Computed values

alpha-Sr3(PO4)2 by optB88-vdW -> unit-cell parameter a 5.407 Å, lattice parameter c 19.861 Å; vs measured: a = 5.389, c = 19.79 Å (rhombohedral, hexagonal axes)
zircon-type ScPO4 by rVV10 -> unit-cell parameter a 6.638 Å, lattice parameter c 5.862 Å; vs measured: a = 6.578, c = 5.796 Å (tetragonal)
KTA (KTiO(AsO4)) by HSE06 -> unit-cell parameter a 13.163 Å, lattice parameter b 6.593 Å, lattice parameter c 10.783 Å; vs measured: a = 13.103, b = 6.558, c = 10.746 Å (293 K, diffraction, on the paper's own axes)
rutile RuO2 by LAK -> unit-cell parameter a 4.558 Å, lattice parameter c 3.151 Å; vs measured: a = 4.491, c = 3.107 Å (295 K, powder X-ray diffraction)